Calculated properties

HfZrTiN3 (P3m1), (0001) plane strained biaxially by +1.5% by PBEsol → strain normal to the (0001) plane -1.219 %
HfZr5N6 (P-6m2), (10-10) in-plane biaxial strain of +3.6%, no out-of-plane cell relaxation by r2SCAN → density of states within about 0.4 eV of the Fermi level 0.303 states/eV per atom, energy relative to the unstrained cell 56.49 meV/atom, mean in-plane stress, positive in tension 19.51 GPa
Ga2AlN3 (P3m1), -0.5% biaxial strain in the (0001) plane by PBEsol → mean electron effective mass 0.23 electron masses
Sc2TaNbO8 (I-4), -3% biaxial strain in the (001) plane by r2SCAN (remark: doubtful) → hole mass (harmonic mean over directions) 1.634 m_e, energy relative to the unstrained cell 30.23 meV/atom
cubic SrHfO3 (Pm-3m) by LDA (remark: doubtful: it includes the strain energy of another functional's geometry) → formation energy -3.8 eV per atom [lab value: SrHfO3 (Pnma): formation enthalpy -1784 kJ/mol, or -3.697 eV/atom (298 K, Kubaschewski's thermochemical tables)]
TiVO4 (I-4m2), -2% biaxial strain in the (110) plane by PBE → net magnetic moment 0.2 μB per atom
cubic perovskite KNbO3 by PBE → formation energy -2.6 eV per atom [lab value: KNbO3 (orthorhombic perovskite, Amm2): formation enthalpy -1336 kJ/mol (powder, 298 K, oxide melt solution calorimetry with thermochemical cycle)]
La2MnHfO6 (P4/mmm), external pressure of 6 GPa by PBEsol → lattice constant a 3.960 Å, lattice constant c 7.802 Å, density 8.242 g/cm³, mean distance to the nearest neighbour 2.078 Å, shortest distance from Hf to its first shell of neighbours 1.980 Å, longest distance from Hf to its first shell of neighbours 2.020 Å
BiAsN2F2 (C2/c), +1.5% shear deformation between [001] and [010] by PBE+D3 (remark: doubtful: the k-points may have missed a band edge, or a crossing of bands) → mean electron effective mass 0.81 electron masses
CrNiF4 (Cmmm) by PET-OMat-S (machine-learned potential) (remark: not the ground state) → lowest optical phonon at the zone centre (negative if imaginary) -266.9 cm⁻¹
Pd6TlBBi (P-6) by PBEsol → formation energy -0.2 eV per atom
MnS (R-3m) by PBE → volume 17 Å³ per atom [lab value: MnS (F-43m): volume 21.95 Å³/atom (diffraction)]
Pb2TiFeO6 (P4/mmm) by PET-OMat-S (machine-learned potential) → volume 12 Å³ per atom
cubic Rb2SiF6 (Fm-3m) by PBE → mean electron effective mass 0.55 electron masses
Al3AsSb2 (P3m1) by PET-OMAD-S (machine-learned potential) → lowest optical phonon at the zone centre (negative if imaginary) 44.33 cm⁻¹
perovskite MgGeO3 (Pnma), -1.5% strain applied along the [001] axis by PBE+D3 → computed smallest direct gap 2.634 eV [lab value: unstrained MgGeO3 (Pbca): optical gap 5.68 eV (polycrystal, 295 K, diffuse reflectance)]
Ba2TiSnO6 (P4/mmm) by PBE → mean electron effective mass 0.29 electron masses
ordered NaMg0.5Zn0.5As (P-4m2), (001) in-plane biaxial strain of +2%, no out-of-plane cell relaxation by PBEsol → mean distance to the nearest neighbour 2.773 Å, shortest distance from Zn to its first shell of neighbours 2.645 Å, longest distance from Zn to its first shell of neighbours 2.645 Å
ordered MoS1.5Se0.5 (Pmn2_1) by MACE-MPA-0+D3(BJ) (machine-learned potential) → energy relative to the Pmm2 order 0.483 meV/atom
ordered GaTe0.5Se0.5 (R3m) by LDA → lowest optical phonon at the zone centre (negative if imaginary) 50.76 cm⁻¹
Mo2SSe2Te (P3m1), P3m1 order with 4% unlike pairs by HSE03 (remark: doubtful: it includes the strain energy of another functional's geometry) → energy relative to the P3m1 order with 31% unlike pairs -2.543 meV/atom
Co2Cu (P-3m1) by PBEsol → lattice constant a 2.465 Å, lattice constant c 6.101 Å, density 9.380 g/cm³, mean distance to the nearest neighbour 2.411 Å, shortest distance from Cu to its first shell of neighbours 2.465 Å, longest distance from Cu to its first shell of neighbours 2.532 Å
In5AlP6 (Immm) by PET-OMat-S (machine-learned potential) (remark: without LO-TO splitting) → highest zone-center phonon frequency 407 cm⁻¹
BaMgCd2O4 (P4/mmm) by MACE-MPA-0 (machine-learned potential) (remark: without LO-TO splitting) → highest zone-center phonon frequency 563 cm⁻¹